With MS-B86bl, we obtain for tetragonal Ag2Pd3Zn (P4/mmm, no. 123) a volume of 15.3 Å3/atom. With r2SCAN meta-GGA, we obtain for tetragonal Y3ZrSn2 (P-4m2, no. 115) a volume of 27.6 Å3/atom. Calculations on Au2AgPd2Sn (P-4m2) with HSE06 hybrid DFT yield a volume of 20.2 Å3/atom. Calculations on monoclinic Sc2SnGeO7 (Cm, no. 8) with rigid-ion Morse (force field) (remark: doubtful: it relaxed to a cell whose proportions differ from the given one's by over 8%) yield a volume of 13.9 Å3/atom. Calculations on trigonal In2GaAl3P6 (P31m, no. 157) with DFT-LDA yield a volume of 21.5 Å3/atom. With r2SCAN meta-GGA, we obtain for orthorhombic ordered Sc0.75Al0.25N (Amm2, no. 38) a volume of 13.8 Å3/atom. Calculations on cubic CaCu4Sn (F-43m, no. 216) with MACE-MPA-0 (machine-learned potential) yield a volume of 16.0 Å3/atom. With HSE06 hybrid DFT, we obtain for trigonal MoRuIrO6 (P3m1, no. 156) ((0001)-plane biaxial strain: -0.5%) a volume of 9.4 Å3/atom. With SCAN+rVV10, we obtain for tetragonal LaYO2Te (I4mm, no. 107) a volume of 20.5 Å3/atom. Calculations on BeZn3Te4 (I-42m) (+2% biaxial strain in the (001) plane) with WC yield a volume of 26.7 Å3/atom. With MS2, we obtain for tetragonal Ta2Pb (I4/mmm, no. 139) ((110)-plane biaxial strain: -2.4%) a volume of 18.8 Å3/atom. With DFT-LDA, we obtain for rhombohedral GeTe (-1% [1-100] uniaxial strain) a volume of 25.9 Å3/atom. As measured, unstrained GeTe (Fm-3m) has a volume of 27.27 Å³/atom (diffraction). Calculations on orthorhombic La4Cu3Ge (Pmm2, no. 25) ((001)-plane biaxial strain: +1.6%) with HISS yield a volume of 26.5 Å3/atom. With GGA-PBEsol, we obtain for monoclinic PbTe (P2_1/m, no. 11) (pressurized to 1.5 GPa) a volume of 32.4 Å3/atom. As measured, PbTe (Fm-3m) at ambient pressure has a volume of 33.36 Å³/atom (120 K, diffraction). With GGA-PBEsol, we obtain for monoclinic BaIn4Bi2 (C2/m, no. 12) a volume of 30.1 Å3/atom. Calculations on tetragonal HfTaNbC3 (P4mm, no. 99) with r2SCAN meta-GGA yield a volume of 11.6 Å3/atom.